GaAl3O6 (space group P-1), start: r²SCAN / G0W0@r2SCAN / minimum direct gap from r²SCAN-based G₀W₀: 7.24 eV / minimum direct gap minus fundamental gap from G0W0 on top of r2SCAN: 0.19 eV [experimental value: GaAl3O6 (alloy, R-3c): band gap = 7.88 eV (film, XPS energy-loss onset)]
Ca3GeN3 (space group No. 148), start: r²SCAN / G0W0@r2SCAN / minimum direct gap from r²SCAN-based G₀W₀: 1.84 eV / minimum direct gap minus fundamental gap from G0W0 on top of r2SCAN: 0.35 eV
Tl2TiO3 (space group No. 62), start: r²SCAN / G0W0@r2SCAN / minimum direct gap from r²SCAN-based G₀W₀: 3.34 eV / minimum direct gap minus fundamental gap from G0W0 on top of r2SCAN: 0.00 eV
RuSeS (space group P213), start: r²SCAN / G0W0@r2SCAN / minimum direct gap from r²SCAN-based G₀W₀: 1.31 eV / minimum direct gap minus fundamental gap from G0W0 on top of r2SCAN: 0.31 eV
Sr2TaN3 (space group No. 15), start: r²SCAN / G0W0@r2SCAN / minimum direct gap from r²SCAN-based G₀W₀: 3.85 eV / minimum direct gap minus fundamental gap from G0W0 on top of r2SCAN: 0.04 eV
K2SmF5 (space group No. 62) / G0W0@r2SCAN (remark: 4f levels left out) / minimum direct gap from r²SCAN-based G₀W₀: 11.28 eV / minimum direct gap minus fundamental gap from G0W0 on top of r2SCAN: 0.00 eV
ordered InSb0.5P0.5 (space group No. 122), start: r²SCAN / G0W0@r2SCAN / minimum direct gap from r²SCAN-based G₀W₀: 0.72 eV / minimum direct gap minus fundamental gap from G0W0 on top of r2SCAN: 0.00 eV
zinc-blende AlN, start: r²SCAN / G0W0@r2SCAN / minimum direct gap from r²SCAN-based G₀W₀: 6.30 eV / minimum direct gap minus fundamental gap from G0W0 on top of r2SCAN: 0.95 eV [experimental value: AlN (F-43m): smallest direct gap = 5.93 eV (film, spectroscopic ellipsometry)]
cubic BAs (space group No. 216), start: r²SCAN / G0W0@r2SCAN / minimum direct gap from r²SCAN-based G₀W₀: 4.30 eV / minimum direct gap minus fundamental gap from G0W0 on top of r2SCAN: 2.23 eV [experimental value: smallest direct gap = 4.12 eV (zinc blende, 300 K, spectroscopic ellipsometry)]
In3PTe3 (space group No. 31), start: r²SCAN / G0W0@r2SCAN / minimum direct gap from r²SCAN-based G₀W₀: 0.69 eV / minimum direct gap minus fundamental gap from G0W0 on top of r2SCAN: 0.00 eV
Ba3ScBi3 (space group Cmce), start: r²SCAN / G0W0@r2SCAN / minimum direct gap from r²SCAN-based G₀W₀: 1.57 eV / minimum direct gap minus fundamental gap from G0W0 on top of r2SCAN: 0.00 eV
ZnGa2GeN4 (space group No. 121), start: r²SCAN / G0W0@r2SCAN / minimum direct gap from r²SCAN-based G₀W₀: 3.25 eV / minimum direct gap minus fundamental gap from G0W0 on top of r2SCAN: 0.00 eV [experimental value: ZnGa2GeN4 (alloy, P63mc): band gap = 3.02 eV]